When a TaHfSr2O6(110) slab (P2_1/c, monoclinic) is calculated with r²SCAN, the work function is 2.79 eV. We ran r²SCAN on V5O9 (P-1, triclinic) and found that its shear modulus is 65 GPa and its Young's modulus is 163 GPa. We ran r²SCAN on Zr3Os3GeP2 (P-62m) and found that its energy of formation is -0.93 eV per atom. We ran HSE on MgZnAl2As2Te2 (Pmc21) and found that its calculated band gap is 2.25 eV. When Cu2GeTe3 (Imm2) is calculated with r²SCAN, the shear modulus is 25 GPa and the Young's modulus is 66 GPa. We ran r2SCAN+rVV10 on Cs18Br19 (P-1, triclinic) and found that its bulk modulus is 17 GPa. We ran HSE on gallium niobate (P2/c, monoclinic) and found that its net moment is 0.00 μB per atom. When BiY2Sb (P4/mmm, tetragonal) is calculated with r²SCAN, the shear modulus is 38 GPa and the Young's modulus is 95 GPa. We ran r²SCAN on Zr3KO2N2 (R-3m, rhombohedral) and found that its bulk modulus is 160 GPa. When TaHf9TlO21 (P-1, triclinic) is calculated with r²SCAN, the energy of formation is -3.54 eV per atom. We ran r²SCAN on a Nd5NSe4(10-2) slab (P2_1/m, monoclinic) and found that its work function is 2.52 eV. We ran r²SCAN on Zn3SbTe2 (Cmc2_1, orthorhombic) and found that its density is 5.60 g/cm³, its energy above competing phases is 106 meV/atom, its cohesive energy is 2.21 eV/atom and its states at Fermi level is 0.51 per eV per atom. When Sr2LaVO3N2 (P21/c) is calculated with HSE, the calculated band gap is 3.37 eV. We ran r²SCAN on tetragonal calcium tungsten oxide and found that its volume is 13.0 Å³ per atom. In the lab, it shows a volume of 13.03 Å³/atom (diffraction). We ran r²SCAN on the (101) surface of Pt12Ge5 (I4/m) and found that its surface energy is 1.16 J/m². When skutterudite CoAs3 (Im-3) is calculated with r2SCAN+rVV10, the shear modulus is 99 GPa and the Young's modulus is 236 GPa.